Simulation summary

We ran HSE06@PBE on a sheet of ZrSSe (P3m1) (1 layer) and found that its calculated bandgap energy is 1.50 eV. In the lab, ZrSSe (P-3m1) shows a band gap of 1.46 eV (single crystal, n-type, approximate). When Ge2SSe (Pmc21) is calculated with rev-vdW-DF2, the calculated bandgap energy is 0.89 eV. Measurements on Ge2SSe (alloy, Pnma) find a band gap of 1.28 eV (optical absorption). We ran PBEsol on the (110) surface of SrCa (P4/mmm) (8.6 Å film) and found that its calculated bandgap energy is 0.00 eV. When Na3AgC2O6 (P-6m2) is calculated with PBE, the calculated bandgap energy is 1.50 eV. We ran HSE06@PBE on a sheet of Sn4Se3S5 (Cm) (2 layers) and found that its calculated bandgap energy is 1.59 eV. In the lab, bulk SnS1.25Se0.75 (alloy, P-3m1) shows an optical gap of 1.71 eV (300 K, piezoreflectance). We ran HSEsol on a 2D sheet of SnGeSe<sub>2</sub> (Pmc2<sub>1</sub>) (3L) and found that its calculated bandgap energy is 0.97 eV. We ran PBE0 on Li<sub>3</sub>Cl<sub>2</sub>I (I4/mmm) and found that its calculated bandgap energy is 6.36 eV. We ran PBEsol on Sc<sub>2</sub>MgO<sub>4</sub> (Fd-3m) and found that its calculated bandgap energy is 3.83 eV. When alpha-PbO2-type SnO<sub>2</sub> (Pbcn) is calculated with r2SCAN, the calculated bandgap energy is 2.04 eV. In experiments on SnO2 (Pbcn), the band gap is 3.74 eV (film, optical transmission). When the MgO(110) surface (F-43m) (6.4 Å thick) is calculated with HSE06@PBE, the calculated bandgap energy is 4.56 eV. Measurements on bulk MgO (rock-salt, Fm-3m) find a band gap of 8.0 eV (approximate value). When SnGe<sub>2</sub>S<sub>4</sub>O<sub>2</sub> (P1) is calculated with HSE06@PBE, the calculated bandgap energy is 2.48 eV. When rutile-type SiO<sub>2</sub> is calculated with AM05, the calculated bandgap energy is 5.02 eV. In experiments on SiO2 (P42/mnm), the optical gap is 8.75 eV (single crystal, 290 K, optical absorption threshold).